DFT results

| crystal | space group | case | theory | remark | result | measured |
|---|---|---|---|---|---|---|
| 3R-RhCuO<sub>2</sub> | - | -0.8% uniaxial strain along [1-100] | optB88-vdW | doubtful | mean electron mass 0.54 electron masses | - |
| hexagonal GeO<sub>2</sub> | - | - | GGA-PBE | - | static permittivity 6.4 | GeO2 (P42/mnm): static permittivity = 14.5 (single crystal, in the basal plane, infrared reflectance) |
| Sc<sub>2</sub>OSeTe | R3m | - | GGA-PBEsol | - | density of states within about 0.4 eV of the Fermi level 0.162 states/eV per atom | - |
| NaLiBa2As2 | P-62m | - | HSE06@PBE | - | computed band gap 1.40 eV | - |
| ordered Hf<sub>0.5</sub>Ti<sub>0.5</sub>N | C2/m | R-3m order | TPSS | - | density of states within about 0.4 eV of the Fermi level 0.396 states/eV per atom | - |
| rhombohedral Bi<sub>2</sub>Se<sub>3</sub> | - | - | PBE+D3(BJ) | - | density 7.749 g/cm³; mean distance to the nearest neighbour 2.903 Å; lattice constant a 4.140 Å; lattice constant c 28.36 Å; mean distance from the Se site to its first shell of neighbours 2.964 Å | density = 7.51 g/cm³ (tetradymite), a = 4.138 Å |
| TiSiC<sub>2</sub> | P6<sub>3</sub>mc | +3% biaxial strain in the (0001) plane | HSE | - | computed smallest direct gap 2.196 eV | - |
| MoCrB<sub>8</sub> | C2/m | +1% biaxial strain in the (010) plane | GGA-PBEsol | - | lattice constant a 7.499 Å; lattice constant b 2.876 Å; lattice constant c 7.474 Å; density 4.883 g/cm³; mean distance to the nearest neighbour 1.842 Å; shortest distance from Mo to its first shell of neighbours 2.185 Å | - |
| Cu<sub>5</sub>Sn<sub>2</sub>Te<sub>7</sub> | C2 | -3% uniaxial strain along [001], other dimensions held | DFT-LDA | - | density of states within about 0.4 eV of the Fermi level 0.257 states/eV per atom | - |
| ordered Na<sub>0.5</sub>Li<sub>0.5</sub>AlO<sub>2</sub> | C222<sub>1</sub> | - | MACE-MPA-0 (machine-learned potential) | - | shear modulus (Hill average) 46.32 GPa; Young's modulus (Hill average) 116.9 GPa; Poisson's ratio (Hill average) 0.262; longitudinal speed of sound in a polycrystal 7.510 km/s; transverse speed of sound in a polycrystal 4.264 km/s; elastic Debye temperature 615.6 K | - |
| Pt<sub>2</sub>CoFe<sub>2</sub> | I4mm | - | r²SCAN | - | computed band gap 0.00 eV | - |
| layered perovskite MnRb<sub>2</sub>F<sub>4</sub> | - | - | GGA-PBEsol | - | energy of formation -2.60 eV per atom | - |
| ordered MgSn<sub>0.5</sub>Si<sub>0.5</sub>N<sub>2</sub> | I-4 | -1.5% biaxial strain in the (100) plane | PET-OMat-S (machine-learned potential) | - | energy relative to the unstrained cell 3.998 meV/atom; mean in-plane stress, positive in tension -3.398 GPa | - |
| WCuS<sub>4</sub> | P-1 | - | GGA-PBE | - | volume 19.4 Å³ per atom | - |
| ordered Na<sub>2</sub>Mo<sub>0.5</sub>W<sub>0.5</sub>O<sub>4</sub> | F-43m | +1.2% uniaxial strain along [110] | r²SCAN | - | computed smallest direct gap 4.949 eV | - |
| ordered Cd<sub>0.5</sub>Zn<sub>2.5</sub>Sb<sub>2</sub> | P-42m | - | PET-OMat-S (machine-learned potential) | - | volume 27.1 Å³ per atom | - |
| Cu<sub>2</sub>La | P6/mmm | - | GGA-PBEsol | - | density of states within about 0.2 eV of the Fermi level 0.597 states/eV per atom; mean Fermi velocity 5.509 10⁵ m/s; Drude plasma energy (mean over directions) 5.269 eV; Drude plasma energy (in the basal plane) 5.678 eV; Drude plasma energy (along c) 4.338 eV; resistivity times mean free path, ρλ (mean over directions) 11.00 10⁻¹⁶ Ω m² | - |
| zinc-blende ZnS | F-43m | +2% biaxial strain in the (001) plane | GGA-PBE | - | energy relative to the unstrained cell 4.302 meV/atom; mean in-plane stress, positive in tension 1.681 GPa | - |
| BaPbZr2O6 | I4mm | - | GGA-PBEsol | - | computed band gap 3.29 eV | - |
| HfSn2S5Se | - | sheet, -1.5% biaxial strain in its plane | SCAN | doubtful | electron affinity 5.54 eV | - |
| B1 TaC | - | -2.4% biaxial strain in the (001) plane | GGA-PBE | - | volume 10.8 Å³ per atom | unstrained TaC (Fm-3m): volume = 11.04 Å³/atom (diffraction) |
| CaCu5-type Ni<sub>5</sub>La | - | - | GGA-PBEsol | - | volume 13.7 Å³ per atom | volume = 14.46 Å³/atom (diffraction) |
| ordered Ta<sub>0.5</sub>Nb<sub>0.5</sub>P | Imm2 | +1% uniaxial strain along [010] | MACE-MPA-0 (machine-learned potential) | without LO-TO splitting | top optical phonon 306 cm⁻¹ | - |
| AlIn<sub>2</sub>Lu | P4/mmm | - | GGA-PBEsol | - | bulk modulus 70 GPa | - |